Calculated properties

We ran revPBE0 on BaTiPb2O6 (F-43m) and found that its calculated direct gap E_g,dir is 3.985 eV. When C5FeSe5 (C2/c) is calculated with CAM-B3LYP, the calculated direct gap E_g,dir is 5.149 eV. When Na2H2Te (C2/c) is calculated with sX-LDA, the calculated direct gap E_g,dir is 3.179 eV. Experimentally, unstrained Ta2O5 (Amm2) has a band gap of 4.0 eV (powder, diffuse reflectance). We ran HSE06 on Ta2O5 (tantala) (C2/m) (uniaxially strained by +2.4% along [100], zero transverse strain) and found that its calculated direct gap E_g,dir is 4.654 eV. When BaSrY2O5 (P-1) ((001)-plane biaxial strain: -1.5%) is calculated with r2SCAN, the calculated direct gap E_g,dir is 3.624 eV. When BaCaGeS4 (P2_1/m) (uniaxially strained by -1% along [100]) is calculated with HSE06, the calculated direct gap E_g,dir is 3.732 eV. We ran rev-vdW-DF2 on AuCl3 (P21/c) (at 1.5 GPa) and found that its calculated direct gap E_g,dir is 1.115 eV. We ran vdW-DF2 on Lu2ScAlO6 (C2/m) and found that its calculated direct gap E_g,dir is 3.678 eV. When Y6ScAlN8 (P2/m) is calculated with HSE06, the calculated direct gap E_g,dir is 1.184 eV. We ran optB86b-vdW on ordered GaSe0.5S0.5 (P2/m) and found that its calculated direct gap E_g,dir is 1.659 eV. When delafossite YCuO2 (R-3m) ((0001)-plane biaxial strain: +2%) is calculated with LAK, the calculated direct gap E_g,dir is 2.990 eV. When C4H12Al2B12Cl12 (P2_1/c) (pressurized to 2 GPa) is calculated with LDA, the calculated direct gap E_g,dir is 3.075 eV. When GaAl6Sb4As3 (R3m) (-1.5% biaxial strain in the (0001) plane) is calculated with r2SCAN, the calculated direct gap E_g,dir is 0.756 eV. We ran TPSSh on NiPbH6 (R-3m) ((10-10)-plane biaxial strain: +1.2%) and found that its calculated direct gap E_g,dir is 3.109 eV. When AgC4N3 (silver tricyanomethanide) (Ima2) ((010) in-plane biaxial strain of +1.6%, no out-of-plane cell relaxation) is calculated with r2SCAN+D3(BJ), the calculated direct gap E_g,dir is 3.833 eV. We ran BEEF-vdW on C6H15N3O7 (P2_1) (pressurized to 2 GPa) and found that its calculated direct gap E_g,dir is 3.666 eV.